Relaxed structures from a DFT study of interstitial Al in Bi2Se3 (R-3m)

They can include metastable forms and reference structures, such as a clean host or a free molecule. Learned potentials proposed many of the starting structures, and made any amorphous part.

A periodic cell (AlBi20Se30, charge +3), relaxed in r2SCAN+rVV10:
51
Lattice="-10.3616 3.5894 0 -4.1447 -4.7858 -9.76 -6.217 -5.9823 9.76" pbc="T T T"
Bi -12.412 -2.561 -7.959
Bi -8.305 -2.414 -7.838
Se -14.454 -3.576 -6.292
Se -10.361 -3.605 -6.292
Se -6.192 -3.545 -6.309
Se -12.452 0.127 -6.302
Se -16.612 -4.805 -3.572
Se -12.457 -4.773 -3.557
Se -8.292 -4.8 -3.587
Se -14.533 -1.201 -3.53
Se -10.335 -1.199 -3.538
Se -6.227 -1.228 -3.514
Bi -18.669 -5.974 -1.976
Bi -14.543 -5.96 -2.046
Bi -10.391 -5.962 -1.996
Bi -6.277 -5.998 -2.05
Bi -8.307 -2.456 -2.024
Bi -12.441 -2.374 -2.033
Bi -4.306 -2.47 -1.854
Bi -10.15 1.118 -1.89
Se -16.584 -7.196 -0.051
Se -8.306 -7.173 -0.083
Se -12.451 -7.12 -0.036
Se -14.459 -3.584 0.02
Se -10.384 -3.56 -0.024
Se -6.225 -3.625 -0.023
Se -8.238 -0.002 0.039
Se -4.137 -0.015 -0.013
Se -10.353 3.569 -0.023
Se -12.478 -0.032 0.054
Bi -10.436 -8.418 1.737
Bi -16.556 -4.844 1.737
Bi -12.586 -4.678 1.814
Bi -8.328 -4.708 1.775
Bi -14.349 -1.076 1.834
Bi -2.021 -1.162 1.942
Bi -10.327 -1.226 1.984
Bi -6.131 -1.233 1.985
Se -14.546 -5.946 3.408
Se -6.357 -6.056 3.459
Se -10.248 -6.047 3.479
Se -12.451 -2.38 3.471
Se -8.259 -2.423 3.479
Se -4.073 -2.383 3.51
Al -8.293 -7.183 4.258
Se -10.344 -3.586 6.219
Se -6.243 -3.578 6.246
Se -14.493 -3.643 6.252
Se -8.269 -7.199 6.598
Bi -12.352 -4.801 7.787
Bi -8.296 -4.609 7.907

A periodic cell (AlBi20Se30, charge +1), relaxed in r2SCAN+rVV10 with forces of up to 0.19 eV/Å left:
51
Lattice="-10.3616 3.5894 0 -4.1447 -4.7858 -9.76 -6.217 -5.9823 9.76" pbc="T T T"
Bi -12.414 -2.432 -7.75
Bi -8.298 -2.365 -7.684
Se -14.484 -3.612 -6.2
Se -10.397 -3.566 -6.186
Se -6.205 -3.583 -6.173
Se -12.411 -0.062 -6.234
Se -2.088 -1.648 -3.584
Se -16.545 -4.758 -3.399
Se -12.424 -4.806 -3.428
Se -8.279 -4.754 -3.418
Se -14.535 -1.245 -3.415
Se -10.347 -1.236 -3.411
Se -6.21 -1.202 -3.438
Bi -18.621 -5.963 -1.872
Bi -14.518 -5.977 -1.874
Bi -10.316 -5.961 -1.896
Bi -12.438 -2.419 -1.863
Bi -8.276 -2.376 -1.857
Bi -4.159 -2.435 -1.899
Bi -10.381 1.144 -1.878
Bi -6.229 -5.973 -1.847
Se -10.46 -10.686 -0.018
Se -12.421 -7.323 0.009
Se -4.022 0.073 -0.012
Se -16.548 -7.197 0.07
Se -8.297 -7.193 0.087
Se -14.512 -3.583 0.076
Se -10.372 -3.591 0.057
Se -6.225 -3.563 0.081
Se -12.448 0.001 0.082
Se -8.284 -0.012 0.064
Bi -8.276 -4.795 1.924
Bi -14.524 -1.19 1.943
Bi -10.371 -1.182 1.924
Bi -16.573 -4.816 1.966
Bi -12.45 -4.743 2.03
Bi -6.224 -1.205 2.015
Bi -10.329 -8.384 2.067
Bi -2.055 -1.228 2.055
Se -10.363 -5.951 3.535
Se -6.224 -6.001 3.504
Se -12.469 -2.377 3.494
Se -8.26 -2.355 3.509
Se -4.12 -2.355 3.53
Se -14.499 -5.953 3.581
Bi -8.276 -4.798 6.146
Se -10.739 -3.368 6.169
Se -5.815 -3.389 6.176
Se -14.564 -3.601 6.34
Bi -12.469 -4.758 7.86
Al -8.285 -4.788 8.867

A periodic cell (AlBi20Se30, charge +2, atomic moments summing to 0.6 μB), relaxed in r2SCAN+rVV10 with forces of up to 0.17 eV/Å left:
51
Lattice="-10.3616 3.5894 0 -4.1447 -4.7858 -9.76 -6.217 -5.9823 9.76" pbc="T T T"
Bi -12.411 -2.425 -7.728
Bi -8.295 -2.364 -7.687
Se -14.505 -3.61 -6.196
Se -10.402 -3.558 -6.18
Se -6.215 -3.575 -6.17
Se -12.422 -0.039 -6.215
Se -2.063 -1.654 -3.557
Se -16.555 -4.768 -3.411
Se -12.436 -4.783 -3.431
Se -8.279 -4.755 -3.42
Se -14.538 -1.238 -3.421
Se -10.342 -1.233 -3.404
Se -6.21 -1.203 -3.438
Bi -18.598 -5.986 -1.863
Bi -14.508 -5.947 -1.873
Bi -10.328 -5.937 -1.898
Bi -12.445 -2.395 -1.863
Bi -8.277 -2.383 -1.859
Bi -4.178 -2.441 -1.893
Bi -6.23 -5.976 -1.847
Bi -10.349 1.13 -1.843
Se -10.481 -10.696 -0.03
Se -12.427 -7.334 -0.023
Se -4.013 0.079 -0.04
Se -16.573 -7.195 0.068
Se -8.303 -7.185 0.081
Se -14.513 -3.585 0.088
Se -10.371 -3.594 0.057
Se -6.2 -3.564 0.087
Se -12.449 0.003 0.099
Se -8.269 0.005 0.072
Bi -8.279 -4.796 1.894
Bi -10.386 -1.18 1.936
Bi -16.578 -4.819 1.961
Bi -12.457 -4.737 2.035
Bi -14.52 -1.184 1.966
Bi -6.235 -1.209 2.025
Bi -10.329 -8.383 2.053
Bi -2.066 -1.224 2.071
Se -10.354 -5.953 3.523
Se -6.226 -5.999 3.502
Se -12.45 -2.388 3.526
Se -8.264 -2.346 3.508
Se -14.501 -5.953 3.576
Se -4.15 -2.359 3.565
Bi -8.251 -4.836 5.975
Se -10.673 -3.394 6.199
Se -5.84 -3.406 6.192
Se -14.553 -3.606 6.342
Bi -12.471 -4.773 7.869
Al -8.285 -4.791 8.847

A periodic cell (AlBi38Se57, charge +3), relaxed in r2SCAN+rVV10:
96
Lattice="-4.1447 9.5717 -9.76 -14.5063 3.5894 0 -4.1447 11.9646 9.76" pbc="T T T"
Se -18.632 13.165 -9.746
Bi -6.188 8.382 -7.814
Bi -12.461 11.931 -7.817
Bi -8.252 11.941 -7.78
Bi -16.567 11.972 -7.808
Se -4.129 7.179 -6.259
Se -12.425 14.341 -6.306
Se -16.567 14.361 -6.263
Se -8.303 14.353 -6.286
Se -14.502 10.755 -6.246
Se -10.351 10.789 -6.24
Se -6.186 10.767 -6.247
Se -10.365 5.976 -3.516
Se -6.219 5.977 -3.543
Se -16.565 9.58 -3.523
Se -12.428 9.588 -3.526
Se -8.298 9.574 -3.537
Se -4.138 9.57 -3.534
Se -14.511 13.167 -3.542
Se -10.376 13.187 -3.527
Se -6.213 13.159 -3.548
Se -16.565 16.763 -3.539
Se -12.454 16.774 -3.495
Se -8.262 16.766 -3.491
Bi -8.298 4.778 -1.995
Bi -4.143 4.817 -2.007
Bi -10.366 8.37 -1.98
Bi -6.224 8.383 -2.002
Bi -16.58 11.954 -1.971
Bi -12.443 11.972 -1.99
Bi -8.301 11.97 -2.003
Bi -18.674 15.539 -1.989
Bi -14.556 15.55 -2.039
Bi -6.195 15.532 -1.986
Bi -10.346 15.581 -1.976
Bi -16.617 19.174 -1.971
Bi -12.425 4.791 -1.921
Bi -14.475 8.419 -1.934
Bi -12.518 19.082 -1.822
Bi -8.096 19.064 -1.786
Se -6.215 10.777 -0.071
Se -10.345 3.579 -0.014
Se -6.206 3.621 0.038
Se -2.068 3.64 0.006
Se -12.43 7.191 -0.012
Se -8.285 7.168 -0.031
Se -4.143 7.18 -0.025
Se -14.517 10.799 -0.009
Se -10.378 10.789 -0.035
Se -16.575 14.378 -0.016
Se -12.408 14.364 0.04
Se -8.299 14.372 -0.035
Se -18.63 17.945 -0.012
Se -10.376 17.948 0.003
Se -20.671 21.509 0.003
Se -16.552 21.525 -0.008
Se -12.437 21.532 0.011
Se -14.556 17.912 0.059
Bi -8.392 9.521 1.737
Bi -4.097 9.536 1.729
Bi -6.228 13.255 1.744
Bi -6.224 5.799 1.797
Bi -10.525 13.244 1.784
Bi -14.484 5.988 1.949
Bi -10.373 5.968 1.91
Bi -12.47 9.576 1.914
Bi -14.536 13.166 1.943
Bi -16.445 16.818 1.856
Bi -8.282 16.762 1.948
Bi -16.571 9.604 1.967
Bi -12.391 16.798 2
Bi -18.598 20.328 1.972
Bi -14.466 20.399 1.974
Se -10.36 8.385 3.432
Se -14.504 8.39 3.501
Se -6.233 8.507 3.462
Se -8.189 11.902 3.466
Se -16.618 11.989 3.472
Se -12.445 11.993 3.46
Se -18.788 15.488 3.486
Se -10.352 15.541 3.485
Se -6.209 15.539 3.455
Se -14.508 15.58 3.491
Se -16.545 19.133 3.5
Se -12.41 19.179 3.527
Al -6.246 10.76 4.248
Se -14.492 10.777 6.233
Se -12.402 14.35 6.243
Se -10.351 10.764 6.27
Se -16.559 14.343 6.292
Se -8.261 14.366 6.28
Se -18.653 17.974 6.293
Se -6.214 10.769 6.593
Bi -10.336 13.121 7.799
Bi -14.45 13.178 7.823
Bi -6.186 13.366 7.973

A periodic cell (AlBi38Se57, charge +1), relaxed in r2SCAN+rVV10:
96
Lattice="-4.1447 9.5717 -9.76 -14.5063 3.5894 0 -4.1447 11.9646 9.76" pbc="T T T"
Bi -16.607 11.965 -7.863
Bi -12.454 11.96 -7.851
Bi -8.287 11.967 -7.885
Se -4.151 7.177 -6.281
Se -14.564 10.791 -6.321
Se -10.357 10.774 -6.314
Se -6.144 10.811 -6.331
Se -16.597 14.354 -6.261
Se -8.309 14.361 -6.281
Se -12.424 14.334 -6.236
Bi -10.346 8.378 -3.681
Se -12.814 9.794 -3.66
Se -7.879 9.807 -3.654
Se -6.236 5.986 -3.48
Se -16.622 9.561 -3.468
Se -4.094 9.566 -3.453
Se -10.355 13.146 -3.472
Se -14.516 13.19 -3.455
Se -6.2 13.204 -3.459
Se -12.429 16.743 -3.469
Se -8.291 16.738 -3.473
Se -16.575 16.753 -3.468
Bi -14.54 8.392 -1.952
Bi -8.301 4.745 -1.938
Bi -4.175 4.783 -1.921
Bi -6.176 8.4 -1.935
Bi -16.57 11.952 -1.896
Bi -12.46 11.974 -1.939
Bi -8.238 11.985 -1.924
Bi -10.354 15.535 -1.917
Bi -18.637 15.566 -1.904
Bi -14.5 15.567 -1.913
Bi -6.215 15.571 -1.906
Bi -16.581 19.147 -1.924
Bi -12.425 19.138 -1.927
Bi -8.316 19.13 -1.925
Al -10.339 8.379 -0.931
Se -12.297 7.248 -0.081
Se -8.385 7.246 -0.06
Se -10.347 10.638 -0.058
Se -10.369 3.598 0.015
Se -6.222 3.586 0.032
Se -2.083 3.586 -0.006
Se -4.142 7.168 0.027
Se -14.491 10.72 0.013
Se -6.214 10.765 0.024
Se -16.586 14.347 0.008
Se -12.423 14.351 0.013
Se -8.291 14.361 0.026
Se -18.655 17.943 0.011
Se -10.373 17.937 0.017
Se -14.507 17.95 0.014
Se -20.741 21.545 0.018
Se -16.588 21.538 0.008
Se -12.425 21.536 0.007
Bi -14.509 5.985 1.926
Bi -16.581 9.586 1.907
Bi -4.134 9.569 1.936
Bi -14.512 13.14 1.897
Bi -6.2 13.17 1.933
Bi -16.591 16.731 1.925
Bi -12.45 16.725 1.898
Bi -8.284 16.746 1.931
Bi -18.675 20.346 1.923
Bi -14.503 20.337 1.887
Bi -10.338 20.326 1.898
Bi -10.36 5.944 2.027
Bi -6.196 5.962 1.998
Bi -12.458 9.584 2.026
Bi -8.25 9.587 2.029
Bi -10.358 13.182 1.994
Se -14.516 15.493 3.437
Se -12.428 19.135 3.447
Se -14.522 8.367 3.502
Se -10.353 8.372 3.534
Se -6.195 8.367 3.529
Se -16.571 11.956 3.479
Se -12.442 11.977 3.517
Se -8.278 11.982 3.523
Se -18.649 15.548 3.493
Se -10.372 15.521 3.489
Se -6.219 15.557 3.493
Se -16.588 19.14 3.455
Se -14.508 17.496 6.106
Se -14.508 10.772 6.292
Se -10.361 10.764 6.29
Se -6.224 10.763 6.272
Se -16.607 14.318 6.292
Se -12.417 14.321 6.303
Se -8.305 14.363 6.278
Se -18.646 17.94 6.262
Bi -10.343 13.148 7.849
Bi -6.212 13.17 7.816
Bi -16.584 16.705 7.812
Bi -14.509 13.155 7.851
Se -4.177 11.972 9.74

A periodic cell (AlBi20Se30, charge +3), relaxed in r2SCAN+rVV10:
51
Lattice="-10.3616 3.5894 0 -4.1447 -4.7858 -9.76 -6.217 -5.9823 9.76" pbc="T T T"
Bi -8.366 -2.421 -7.911
Bi -12.37 -2.41 -7.831
Se -12.271 0.154 -6.374
Se -10.347 -3.61 -6.288
Se -14.491 -3.519 -6.288
Se -6.262 -3.521 -6.326
Se -16.626 -4.805 -3.579
Se -12.494 -4.738 -3.594
Se -8.323 -4.721 -3.568
Se -14.538 -1.176 -3.597
Se -6.19 -1.232 -3.547
Se -10.355 -0.977 -3.506
Bi -14.553 -5.967 -2.053
Bi -6.28 -5.966 -2.055
Bi -12.507 -2.333 -2.07
Bi -18.746 -5.913 -2.037
Bi -10.426 -5.891 -2.048
Bi -4.16 -2.466 -1.958
Bi -8.211 -2.363 -1.985
Bi -10.36 1.227 -1.583
Se -8.369 -7.151 -0.159
Se -16.621 -7.216 -0.124
Se -6.227 -3.56 -0.135
Se -14.459 -3.508 -0.144
Se -4.177 0.057 -0.072
Se -10.353 -10.683 0.018
Se -12.436 -7.182 -0.039
Se -10.387 -3.566 0.031
Se -12.515 -0.035 0.039
Se -8.241 0.022 0.051
Bi -16.606 -4.767 1.478
Bi -10.458 -8.267 1.883
Bi -8.401 -4.764 1.874
Bi -12.445 -4.667 1.854
Bi -10.329 -1.162 1.946
Bi -6.183 -1.239 1.944
Bi -2.052 -1.164 1.947
Bi -14.456 -1.201 1.959
Se -6.258 -6.149 3.393
Se -14.708 -5.852 3.375
Se -10.419 -5.9 3.446
Se -12.432 -2.363 3.49
Se -8.288 -2.407 3.462
Se -4.117 -2.39 3.489
Al -16.604 -4.748 4.827
Se -10.348 -3.61 6.219
Se -6.263 -3.517 6.183
Se -8.121 -7.255 6.279
Se -14.713 -3.697 6.267
Bi -12.36 -4.845 7.775
Bi -8.244 -4.7 7.81

A periodic cell (AlBi20Se30, charge +3), relaxed in HSE06:
51
Lattice="-10.3616 3.5894 0 -4.1447 -4.7858 -9.76 -6.217 -5.9823 9.76" pbc="T T T"
Bi -12.408 -2.578 -7.965
Bi -8.309 -2.42 -7.85
Se -6.188 -3.549 -6.363
Se -14.459 -3.584 -6.335
Se -10.353 -3.618 -6.327
Se -12.448 0.128 -6.328
Se -16.614 -4.801 -3.538
Se -12.457 -4.772 -3.516
Se -8.287 -4.795 -3.549
Se -14.539 -1.208 -3.477
Se -10.333 -1.202 -3.486
Se -6.237 -1.231 -3.462
Bi -18.67 -5.966 -1.965
Bi -14.545 -5.96 -2.037
Bi -10.386 -5.958 -1.98
Bi -6.287 -5.998 -2.035
Bi -8.31 -2.46 -2.011
Bi -12.44 -2.378 -2.021
Bi -10.158 1.128 -1.888
Bi -4.308 -2.464 -1.847
Se -8.305 -7.176 -0.089
Se -16.587 -7.192 -0.048
Se -12.441 -7.13 -0.034
Se -14.456 -3.59 0.03
Se -10.377 -3.565 -0.019
Se -6.224 -3.625 -0.022
Se -8.244 0.009 0.038
Se -4.139 -0.012 -0.016
Se -12.486 -0.036 0.052
Bi -10.415 -8.412 1.739
Bi -16.569 -4.842 1.734
Bi -12.591 -4.664 1.802
Bi -8.329 -4.725 1.769
Bi -14.332 -1.062 1.824
Bi -2.026 -1.17 1.926
Bi -10.329 -1.229 1.969
Bi -6.122 -1.234 1.972
Se -6.36 -6.059 3.429
Se -14.549 -5.944 3.35
Se -12.444 -2.369 3.433
Se -8.258 -2.425 3.427
Se -10.24 -6.044 3.454
Se -4.07 -2.374 3.482
Al -8.29 -7.183 4.238
Se -14.494 -3.649 6.303
Se -10.351 -3.582 6.257
Se -6.247 -3.569 6.293
Se -8.272 -7.201 6.582
Bi -12.349 -4.798 7.801
Bi -8.304 -4.612 7.906
Se -16.57 -2.405 9.742

A periodic cell (AlBi20Se30, charge +1), relaxed in HSE06:
51
Lattice="-10.3616 3.5894 0 -4.1447 -4.7858 -9.76 -6.217 -5.9823 9.76" pbc="T T T"
Bi -12.399 -2.428 -7.755
Bi -8.286 -2.37 -7.705
Se -14.484 -3.6 -6.257
Se -12.418 -0.048 -6.268
Se -10.389 -3.569 -6.237
Se -6.205 -3.591 -6.212
Se -2.093 -1.642 -3.564
Se -16.553 -4.759 -3.356
Se -12.428 -4.811 -3.375
Se -8.282 -4.764 -3.375
Se -14.533 -1.235 -3.37
Se -10.356 -1.233 -3.374
Se -6.214 -1.205 -3.39
Bi -18.626 -5.955 -1.86
Bi -14.531 -5.979 -1.859
Bi -10.316 -5.964 -1.882
Bi -4.155 -2.43 -1.887
Bi -10.387 1.146 -1.872
Bi -6.226 -5.972 -1.838
Bi -12.44 -2.417 -1.849
Bi -8.285 -2.376 -1.846
Se -10.455 -10.688 -0.02
Se -12.423 -7.317 0.009
Se -4.027 0.068 -0.013
Se -16.547 -7.196 0.077
Se -8.295 -7.189 0.091
Se -14.513 -3.578 0.082
Se -10.37 -3.587 0.06
Se -6.23 -3.57 0.084
Se -12.444 -0.005 0.087
Se -8.286 -0.015 0.07
Bi -8.273 -4.798 1.911
Bi -14.521 -1.197 1.935
Bi -10.363 -1.186 1.914
Bi -16.573 -4.815 1.954
Bi -12.44 -4.742 2.02
Bi -6.232 -1.219 2.007
Bi -2.064 -1.226 2.037
Bi -10.338 -8.384 2.051
Se -14.493 -5.957 3.525
Se -6.236 -5.997 3.465
Se -10.351 -5.949 3.495
Se -12.459 -2.391 3.457
Se -8.251 -2.365 3.471
Se -4.125 -2.354 3.494
Bi -8.278 -4.794 6.162
Se -10.74 -3.369 6.186
Se -5.815 -3.385 6.191
Se -14.555 -3.598 6.386
Bi -12.467 -4.752 7.876
Al -8.286 -4.787 8.895

A periodic cell (AlBi20Se30, charge +2, net moment 1 μB), relaxed in HSE06:
51
Lattice="-10.3616 3.5894 0 -4.1447 -4.7858 -9.76 -6.217 -5.9823 9.76" pbc="T T T"
Bi -12.406 -2.563 -7.974
Bi -8.304 -2.415 -7.865
Se -6.19 -3.547 -6.364
Se -14.444 -3.582 -6.342
Se -10.353 -3.61 -6.345
Se -12.444 0.135 -6.336
Se -16.606 -4.809 -3.521
Se -12.45 -4.765 -3.506
Se -8.282 -4.792 -3.528
Se -14.52 -1.196 -3.478
Se -10.331 -1.197 -3.487
Se -6.231 -1.229 -3.467
Bi -18.671 -5.974 -1.963
Bi -14.543 -5.958 -2.03
Bi -10.387 -5.956 -1.983
Bi -6.275 -5.995 -2.039
Bi -12.436 -2.37 -2.014
Bi -8.305 -2.44 -1.996
Bi -10.173 1.115 -1.868
Bi -4.306 -2.463 -1.833
Se -16.58 -7.19 -0.055
Se -8.296 -7.174 -0.087
Se -12.437 -7.124 -0.037
Se -14.455 -3.581 0.016
Se -10.382 -3.571 -0.019
Se -6.227 -3.635 -0.024
Se -8.245 -0.003 0.037
Se -4.132 -0.017 -0.012
Se -12.485 -0.034 0.061
Bi -10.434 -8.417 1.718
Bi -16.561 -4.841 1.72
Bi -12.602 -4.667 1.789
Bi -8.334 -4.715 1.761
Bi -14.353 -1.073 1.829
Bi -2.015 -1.167 1.921
Bi -10.325 -1.225 1.963
Bi -6.133 -1.235 1.967
Se -10.246 -6.051 3.444
Se -6.371 -6.064 3.437
Se -14.548 -5.949 3.352
Se -12.455 -2.374 3.42
Se -8.263 -2.42 3.428
Se -4.069 -2.38 3.461
Al -8.303 -7.184 4.242
Se -14.499 -3.658 6.317
Se -10.349 -3.586 6.276
Se -6.243 -3.575 6.299
Se -8.281 -7.203 6.588
Bi -12.361 -4.807 7.812
Bi -8.3 -4.617 7.915
Se -16.564 -2.408 9.74

A periodic cell (AlBi20Se30, charge +2, net moment 1 μB), relaxed in HSE06 with forces of up to 0.11 eV/Å left:
51
Lattice="-10.3616 3.5894 0 -4.1447 -4.7858 -9.76 -6.217 -5.9823 9.76" pbc="T T T"
Bi -12.394 -2.419 -7.733
Bi -8.284 -2.369 -7.703
Se -14.506 -3.605 -6.255
Se -10.392 -3.563 -6.227
Se -6.212 -3.579 -6.21
Se -12.426 -0.028 -6.249
Se -2.068 -1.633 -3.533
Se -16.562 -4.773 -3.367
Se -12.439 -4.785 -3.382
Se -8.285 -4.769 -3.38
Se -14.533 -1.226 -3.376
Se -10.354 -1.225 -3.368
Se -6.222 -1.209 -3.393
Bi -18.605 -5.981 -1.854
Bi -14.513 -5.947 -1.859
Bi -10.332 -5.934 -1.881
Bi -8.291 -2.387 -1.852
Bi -4.177 -2.432 -1.882
Bi -6.228 -5.976 -1.843
Bi -12.445 -2.397 -1.85
Bi -10.356 1.134 -1.84
Se -10.48 -10.689 -0.036
Se -12.428 -7.332 -0.024
Se -4.015 0.078 -0.045
Se -16.571 -7.189 0.071
Se -8.3 -7.182 0.084
Se -14.515 -3.582 0.091
Se -10.369 -3.594 0.057
Se -6.205 -3.571 0.086
Se -12.445 -0.005 0.103
Se -8.273 0.001 0.072
Bi -8.281 -4.799 1.878
Bi -10.382 -1.191 1.928
Bi -10.331 -8.382 2.045
Bi -16.579 -4.817 1.957
Bi -12.445 -4.728 2.025
Bi -14.517 -1.188 1.96
Bi -6.237 -1.225 2.021
Bi -2.075 -1.222 2.055
Se -14.49 -5.956 3.521
Se -6.242 -5.99 3.468
Se -10.342 -5.948 3.491
Se -12.444 -2.4 3.497
Se -8.253 -2.36 3.478
Se -4.148 -2.36 3.532
Bi -8.254 -4.833 5.957
Se -10.658 -3.4 6.225
Se -5.859 -3.407 6.219
Se -14.538 -3.609 6.391
Bi -12.461 -4.772 7.883
Al -8.288 -4.787 8.872

A periodic cell (AlBi20Se30, charge +3), relaxed in DD-RSH-CAM:
51
Lattice="-10.3616 3.5894 0 -4.1447 -4.7858 -9.76 -6.217 -5.9823 9.76" pbc="T T T"
Bi -12.407 -2.572 -7.963
Bi -8.308 -2.42 -7.845
Se -14.456 -3.581 -6.32
Se -10.354 -3.616 -6.313
Se -6.187 -3.547 -6.347
Se -12.448 0.127 -6.317
Se -16.615 -4.803 -3.555
Se -8.288 -4.798 -3.565
Se -12.458 -4.773 -3.532
Se -14.54 -1.208 -3.493
Se -10.333 -1.203 -3.502
Se -6.236 -1.233 -3.476
Bi -18.67 -5.968 -1.97
Bi -14.545 -5.96 -2.042
Bi -10.386 -5.957 -1.985
Bi -6.286 -5.999 -2.04
Bi -8.311 -2.461 -2.018
Bi -12.44 -2.377 -2.027
Bi -10.157 1.125 -1.889
Bi -4.307 -2.464 -1.848
Se -8.305 -7.174 -0.089
Se -16.585 -7.193 -0.049
Se -12.444 -7.127 -0.034
Se -14.457 -3.588 0.028
Se -10.378 -3.562 -0.02
Se -6.226 -3.625 -0.024
Se -8.241 0.003 0.039
Se -4.139 -0.012 -0.015
Se -10.354 3.575 -0.019
Se -12.483 -0.035 0.053
Bi -10.416 -8.41 1.741
Bi -16.568 -4.841 1.736
Bi -12.586 -4.667 1.806
Bi -8.329 -4.724 1.772
Bi -14.339 -1.066 1.827
Bi -2.026 -1.17 1.932
Bi -10.328 -1.228 1.974
Bi -6.123 -1.235 1.977
Se -6.359 -6.056 3.441
Se -14.548 -5.941 3.363
Se -12.447 -2.369 3.444
Se -8.258 -2.424 3.442
Se -10.241 -6.041 3.465
Se -4.069 -2.376 3.497
Al -8.29 -7.183 4.245
Se -10.351 -3.583 6.242
Se -14.494 -3.649 6.288
Se -6.247 -3.571 6.279
Se -8.27 -7.2 6.589
Bi -12.35 -4.799 7.796
Bi -8.304 -4.611 7.905

A periodic cell (AlBi20Se30, charge +1), relaxed in DD-RSH-CAM:
51
Lattice="-10.3616 3.5894 0 -4.1447 -4.7858 -9.76 -6.217 -5.9823 9.76" pbc="T T T"
Bi -12.4 -2.428 -7.751
Bi -8.286 -2.37 -7.699
Se -12.417 -0.049 -6.253
Se -14.482 -3.601 -6.242
Se -10.388 -3.569 -6.221
Se -6.204 -3.59 -6.196
Se -2.092 -1.646 -3.572
Se -16.553 -4.76 -3.369
Se -12.428 -4.811 -3.391
Se -8.284 -4.764 -3.39
Se -14.532 -1.236 -3.386
Se -10.356 -1.234 -3.388
Se -6.215 -1.206 -3.407
Bi -18.625 -5.958 -1.862
Bi -14.528 -5.978 -1.862
Bi -10.318 -5.963 -1.885
Bi -12.44 -2.417 -1.854
Bi -8.284 -2.377 -1.851
Bi -4.158 -2.43 -1.889
Bi -10.384 1.146 -1.874
Bi -6.226 -5.972 -1.843
Se -10.454 -10.689 -0.019
Se -12.423 -7.316 0.01
Se -4.028 0.067 -0.011
Se -16.546 -7.198 0.076
Se -8.295 -7.189 0.09
Se -14.513 -3.579 0.081
Se -10.371 -3.588 0.06
Se -6.23 -3.568 0.083
Se -12.444 -0.003 0.085
Se -8.285 -0.015 0.07
Bi -8.273 -4.796 1.913
Bi -14.52 -1.194 1.939
Bi -10.365 -1.186 1.918
Bi -16.573 -4.817 1.958
Bi -12.442 -4.742 2.025
Bi -6.23 -1.217 2.012
Bi -2.062 -1.226 2.042
Bi -10.338 -8.385 2.054
Se -14.493 -5.955 3.541
Se -6.234 -5.998 3.475
Se -10.352 -5.948 3.506
Se -12.461 -2.387 3.47
Se -8.254 -2.363 3.484
Se -4.125 -2.352 3.508
Bi -8.277 -4.795 6.148
Se -10.745 -3.367 6.174
Se -5.81 -3.384 6.179
Se -14.555 -3.6 6.37
Bi -12.468 -4.754 7.873
Al -8.286 -4.788 8.894

A periodic cell (AlBi20Se30, charge +2, net moment 1 μB), relaxed in DD-RSH-CAM:
51
Lattice="-10.3616 3.5894 0 -4.1447 -4.7858 -9.76 -6.217 -5.9823 9.76" pbc="T T T"
Bi -12.406 -2.559 -7.97
Bi -8.303 -2.415 -7.859
Se -14.441 -3.579 -6.327
Se -10.353 -3.609 -6.329
Se -6.188 -3.546 -6.348
Se -12.443 0.135 -6.325
Se -16.607 -4.81 -3.538
Se -12.451 -4.765 -3.522
Se -8.283 -4.795 -3.545
Se -14.522 -1.196 -3.494
Se -10.33 -1.197 -3.505
Se -6.23 -1.232 -3.483
Bi -18.671 -5.975 -1.969
Bi -14.543 -5.958 -2.037
Bi -10.387 -5.956 -1.989
Bi -6.274 -5.996 -2.045
Bi -12.435 -2.368 -2.021
Bi -8.306 -2.439 -2.003
Bi -10.173 1.112 -1.869
Bi -4.305 -2.464 -1.835
Se -16.578 -7.192 -0.056
Se -8.296 -7.173 -0.088
Se -12.439 -7.121 -0.037
Se -14.455 -3.579 0.014
Se -10.383 -3.569 -0.02
Se -6.229 -3.635 -0.025
Se -8.242 -0.008 0.037
Se -4.133 -0.017 -0.012
Se -10.347 3.571 -0.021
Se -12.482 -0.034 0.062
Bi -10.434 -8.416 1.722
Bi -16.561 -4.84 1.723
Bi -12.597 -4.67 1.793
Bi -8.333 -4.715 1.766
Bi -14.359 -1.075 1.834
Bi -2.015 -1.168 1.927
Bi -10.325 -1.223 1.969
Bi -6.133 -1.236 1.974
Se -6.371 -6.063 3.448
Se -14.547 -5.947 3.365
Se -12.457 -2.374 3.432
Se -8.263 -2.419 3.443
Se -10.249 -6.049 3.456
Se -4.067 -2.382 3.476
Al -8.304 -7.183 4.25
Se -14.499 -3.659 6.303
Se -10.349 -3.587 6.261
Se -6.243 -3.576 6.286
Se -8.282 -7.201 6.596
Bi -12.363 -4.808 7.805
Bi -8.3 -4.615 7.914
